DFT results

trigonal CsScCdBr6 (P312), on the lattice of CsScCdCl6; evGW0@r2SCAN; calculated band gap 6.33 eV
monoclinic GaAlNP (Cc); evGW0@r2SCAN; calculated band gap 2.58 eV
SnHgS2 (C2); B1WC; calculated band gap 0.72 eV
tetragonal Hg4SeTe3 (I-42m), on the lattice of Cd4SeTe3; PBEsol; calculated band gap 0.00 eV
Ti2VWN2 (P4mm); LDA; calculated band gap 0.00 eV
hexagonal CrB2 (P63/mmc); PBEsol; calculated band gap 0.00 eV; vs experimental value: CrB2 (P6/mmm): band gap 0 eV (a metal, no gap)
Ta2Se (P4/nmm), -2.4% uniaxial strain along [110], other dimensions held; PBEsol; calculated band gap 0.00 eV; vs experimental value: unstrained Ta2Se (P4/nmm): band gap 0 eV (a metal, no gap)
Ca2CdAs2 (Cmc21); HSE06; calculated band gap 1.59 eV; vs experimental value: band gap 1.0 eV (UV/vis absorption)